Simulation summary

Task: estimate the HSE result for Cu4Ag (C2/m).
Answer: volume 13 Å³/atom

Q: What does r2SCAN-L give for RhPt5 (P2/m)?
A: The volume is 15 Å³/atom.

Q: What does PET-MAD-S 1.6 (machine-learned potential) give for ordered Ga0.2Al0.8P0.2As0.8 (Imm2)?
A: The volume is 22 Å³/atom.

Task: estimate the r2SCAN+SOC result for Mo6PtGa (Pm-3).
Answer: volume 15 Å³/atom

Task: estimate the PET-OMat-S+D3(BJ) (machine-learned potential) result for HfSiO4 (I41/amd).
Answer: volume 11 Å³/atom
In the lab, HfSiO4 (I41/amd) shows a volume of 10.73 Å³/atom (diffraction).

Task: estimate the PBEsol+D3(BJ)-ATM result for MgGa2Te4 (P-42m).
Answer: volume 30 Å³/atom

Task: estimate the HSE result for PdNi2AgSn2 (Cmmm) (+1.6% biaxial strain in the (100) plane).
Answer: volume 18 Å³/atom

Q: What does HSE give for Y2CuGe (Amm2)?
A: The volume is 23 Å³/atom.